DFT results

The point defect Cd_i (q = 0) in CdO3Sr2 in Imm2 (relative to the pure elements, supercell of 30 atoms) was studied in OFR2 (remark: doubtful: it includes the strain energy of another functional's geometry), where its defect formation energy equals 3.49 eV. Within r2SCAN, the point defect V_F (q = 0) in CuF4Sr in I4/mcm (relative to the pure elements, supercell of 24 atoms) is found to have a defect formation energy of 4.35 eV. The (110) surface of inverse Heusler Fe2CoSi in F-43m (7.8 Å film) was studied in BEEF-vdW (remark: doubtful: it includes the strain energy of another functional's geometry), where its surface energy equals 2.34 J/m². the (1 1 0) AgInY4 surface in P4/mmm (thickness t = 5.0 Å) was studied in LDA, where its work function equals 2.80 eV. Within r2SCAN, the (100) surface of MgPb2Sn2Se5 in Imm2 (8.3 Å film) is found to have an electron affinity of 3.34 eV. A (0 0 1)-oriented surface of CaV2O6 (calcium metavanadate) in C2/c (thickness t = 8.3 Å) was studied in HSE06, where its theoretical band gap equals 4.28 eV. Within HSE06, anticotunnite dicesium sulfide is found to have a volume of 41.3 Å³ per atom. Experiment gives it a volume of 39.93 Å³/atom (diffraction). Within PBEsol, the (1 0 1) CaLa4N4 surface in I4/m (thickness t = 8.9 Å) is found to have a surface energy of 0.68 J/m².